β1-NiZn, [100] axis strained uniaxially by +1.5% by PET-OMat-S (machine-learned potential) → volume 12.1 Å³/atom; vs lab value: unstrained NiZn (P4/mmm): volume = 12.19 Å³/atom (diffraction)
CuPt-ordered InGaSb2 (R3m) by MACE-MPA-0 (machine-learned potential) → volume 33.0 Å³/atom
In8TeSSe6 (R3m) by PBE+D3(BJ) → volume 29.7 Å³/atom
VW (Cmmm) by GGA-PBE → volume 14.7 Å³/atom
BaPbZr2O6 (Pmm2) by GGA-PBEsol → volume 14.5 Å³/atom
2H-CuInO2 (P63/mmc) by r²SCAN → volume 13.7 Å³/atom; vs lab value: CuInO2 (R-3m): volume = 13.60 Å³/atom (diffraction)
Ti2N2ClBr (Pmm2) by optB88-vdW → volume 17.6 Å³/atom
LaRhGe3 (I4mm), biaxially strained by -2.4% in the (110) plane by MACE-MPA-0 (machine-learned potential) → volume 19.8 Å³/atom